Rb6AlSb3 (P21/m): theory against experiment

Volume. Calculations give 39.69 Å³/atom with r2SCAN+rVV10 and 40.98 Å³/atom with DFT-r2SCAN. Experiment gives 40.44 Å³/atom (diffraction).